Calculated properties

The (11-24) surface of nickeline (nickel arsenide) (spin polarisation off) was studied in r2SCAN meta-GGA, where its surface energy γ equals 1.03 J/m^2.

Sn2Pd [I41/acd] was studied in r2SCAN meta-GGA, where its ΔE_f equals -0.33 eV atom⁻¹. Measurements on Sn2Pd (I41/acd) find a formation enthalpy of -150 kJ/mol (at 300 K, by direct drop calorimetry).

Within r2SCAN+rVV10, ZnGa2SnN4 [Pmn21] is found to have a ΔE_f of -0.42 eV atom⁻¹.

Ge4Te5 [P-3m1] was studied in r2SCAN+rVV10, where its net magnetic moment μ equals 0.00 Bohr magnetons per atom.